Crystal  Symmetry  Case  Theory  Remark  Result  measured
monoclinic CoZnO2  Cm, no. 8  -  PBE  doubtful: it includes the strain energy of another functional's geometry  enthalpy of formation -1.07 eV/atom  -
monoclinic SnPbSi  C2/m, no. 12  -  LDA  -  electronic DOS in a window of about ±0.2 eV centered on the Fermi energy 0.403 states/eV per atom; Voigt–Reuss–Hill shear modulus 14.80 GPa; VRH Young's modulus 40.13 GPa  -
orthorhombic BaSrSnTiO6  Pmmm, no. 47  +0.5% uniaxial strain along [001]  LDA  -  theoretical direct gap E_g,dir 2.897 eV  -
tetragonal ScAlAs2  P4/mmm, no. 123  -  PBEsol  -  K_0 87 GPa  -
orthorhombic PdNiSi2  Pmc21, no. 26  +2% biaxial strain in the (100) plane  PBEsol  -  unit-cell edge length a 3.252 Å; b-axis length 5.963 Å; cell length c 5.456 Å; crystallographic density D_x 6.945 g/cm^3; average nearest-neighbor distance ⟨d_NN⟩ 2.335 Å; minimum distance from Ni to its nearest neighbors 2.306 Å  -
WMo3S8  -  2D sheet, +3% uniaxial strain along a shortest lattice vector  r2SCAN  -  directional harmonic mean hole mass ⟨1/m_h*⟩⁻¹ 1.993 mₑ; total energy per atom referenced to zero strain 9.983 meV per atom; uniaxial stress (tension positive) 3.610 N/m  -
trigonal B2NP  P3m1, no. 156  -  PBE  -  C13 55.39 GPa; C33 643.9 GPa; C44 166.8 GPa  -
AsI3  P-31m  -  LDA  -  Voigt–Reuss–Hill shear modulus 6.50 GPa; VRH Young's modulus 16.85 GPa; C11 38.66 GPa; C12 10.07 GPa; C13 3.80 GPa  -
orthorhombic Mn2FePt3  Cmmm, no. 65  -  LDA  doubtful  electronic DOS in a window of about ±0.2 eV centered on the Fermi energy 1.241 states/eV per atom; degree of spin polarisation around E_F 29.07 %  -
rhombohedral In  R-3m, no. 166  -  r2SCAN  -  mean atomic volume 26.4 Å³ per atom  In (I4/mmm): volume = 26.14 Å³/atom (diffraction)
tetragonal Sr3Hf2ZrO9  P4/mmm, no. 123  +3% biaxial strain in the (001) plane  PBEsol  -  m_e* 0.53 mₑ  -
Cu  -  -  LDA  -  C44 115.0 GPa  C44 = 75 GPa (cubic, single crystal, 298 K)
InTe  -  2D sheet  r2SCAN  -  mean 2D Young's modulus 20.27 N/m  -
Ba2ScTaO6  P4/mmm  -1.2% biaxial strain in the (001) plane  PBE  doubtful  mean high-frequency relative permittivity 5.061; static refractive index n(0) averaged over directions 2.250  -
tetragonal TiZn2  I4/mmm, no. 139  -  PET-OMat-S (machine-learned potential)  -  Voigt–Reuss–Hill shear modulus 49.22 GPa; VRH Young's modulus 126.2 GPa; structural energy difference relative to the P63/mmc form 15.31 meV per atom; ν_H 0.282; speed of sound (longitudinal, polycrystalline) 4.996 km/s; v_t (polycrystal) 2.754 km/s  -
orthorhombic NaTiSSe  Pmm2, no. 25  +3% biaxial strain in the (001) plane  LDA  -  unit-cell edge length a 3.992 Å; b-axis length 4.038 Å; cell length c 6.271 Å; crystallographic density D_x 2.988 g/cm^3; average nearest-neighbor distance ⟨d_NN⟩ 2.439 Å; minimum distance from Na to its nearest neighbors 2.687 Å  -